First-principles data

With GGA-PBEsol, we obtain for NbVInC (space group P63mc) a V/N of 14.2 Å³/atom.
With r2SCAN+rVV10, we obtain for hexagonal Bi2 Zn1 Zr6 (space group P-62m) a V/N of 22.5 Å³/atom.
With r2SCAN+rVV10, we obtain for hexagonal La3 Rb1 Te4 (space group P63/mmc) a V/N of 36.9 Å³/atom.
With r²SCAN, we obtain for tetragonal Al1 Cu1 Hg2 Te4 (space group I-4) a V/N of 31.1 Å³/atom.
With HSE, we obtain for KNaTeO3 (space group P-3) a V/N of 18.5 Å³/atom.
Calculations on Sr2Au3As (space group Imm2) with r²SCAN yield a V/N of 25.1 Å³/atom.
Calculations on monoclinic Ca1 H1 K3 O8 P2 (space group C2/m) with HSE06+D3 yield a V/N of 13.5 Å³/atom.
Calculations on wadeite-type Rb2HfSi3O9 with HSE yield a V/N of 14.8 Å³/atom.
Calculations on triclinic Ag1 F6 Zr1 (space group P-1) with r²SCAN yield a V/N of 15.5 Å³/atom.
Calculations on cubic ordered SrSe0.75S0.25 (space group Pm-3m) with r2SCAN+rVV10 yield a V/N of 29.6 Å³/atom.
With r²SCAN, we obtain for orthorhombic cesium strontium bromide (space group Pnma) a V/N of 41.1 Å³/atom.
Calculations on LaZn3As3 (space group Pnma) with r²SCAN yield a V/N of 21.4 Å³/atom. As measured, LaZn3As3 (Pnma) has a volume of 21.41 Å³/atom (296 K, diffraction).
Calculations on monoclinic Ag4 Sn4 Y3 (space group C2/m) with r²SCAN yield a V/N of 23.2 Å³/atom.
With HSE, we obtain for orthorhombic strontium metaniobate (space group Pbcn) a V/N of 13.4 Å³/atom. Experimentally, SrNb2O6 (P21/c) has a volume of 13.18 Å³/atom (diffraction).
Calculations on rhombohedral As1 In1 Te1 Zn1 (space group R3m) with HSEsol yield a V/N of 27.8 Å³/atom.
Calculations on orthorhombic O12 V1 W4 (space group Fmm2) with r2SCAN+U yield a V/N of 12.3 Å³/atom.
Calculations on trigonal Co8 H1 (space group P-3m1) with r²SCAN yield a V/N of 9.7 Å³/atom.
With r2SCAN+rVV10, we obtain for tetragonal Be1 Mg1 Se2 (space group I-42d) a V/N of 21.1 Å³/atom.
With r2SCAN+rVV10, we obtain for orthorhombic As3 In5 Se3 (space group Pmm2) a V/N of 29.0 Å³/atom.
With GGA-PBEsol, we obtain for rhombohedral N3 Y2 Zr2 (space group R-3m) a V/N of 14.9 Å³/atom.
Calculations on KSr3Nb4O12 (space group Im-3m) with r²SCAN yield a V/N of 13.1 Å³/atom.
Calculations on rhombohedral Ca1 Co1 F6 (space group R-3) with r2SCAN+U+rVV10 yield a V/N of 12.5 Å³/atom.
With r2SCAN+rVV10, we obtain for MgB2 (space group I41/amd) a V/N of 9.3 Å³/atom. Measurements on MgB2 (P6/mmm) find a volume of 9.68 Å³/atom (diffraction).
With HSE, we obtain for MoO3 (space group Pbcn) a V/N of 14.1 Å³/atom. In the lab, MoO3 (Pnma) shows a volume of 12.69 Å³/atom (diffraction).
Calculations on 1T-HfTe2 (space group P-3m1) with r2SCAN+rVV10 yield a V/N of 30.9 Å³/atom.
Calculations on HfO2 (space group P42/nmc) with r2SCAN+rVV10 yield a V/N of 11.0 Å³/atom. When HfO2 (P21/c) is measured, the volume is 11.53 Å³/atom (diffraction).
With r²SCAN, we obtain for tetragonal Fe1 Ga1 Ta4 (space group P4/mcc) a V/N of 16.4 Å³/atom.
Calculations on rhombohedral H1 K1 Se1 (space group R3m) with HSE06+D3 yield a V/N of 23.9 Å³/atom.
With r2SCAN+U, we obtain for orthorhombic O5 Sr1 V2 (space group Pmmn) a V/N of 13.3 Å³/atom.
With r²SCAN, we obtain for Fe3Ni8 (space group C2/m) a V/N of 10.8 Å³/atom.
With r²SCAN, we obtain for CaFe2O4-type CaCo2O4 a V/N of 9.3 Å³/atom.
Calculations on Bi12AlO20 (space group I23) with r²SCAN yield a V/N of 15.6 Å³/atom.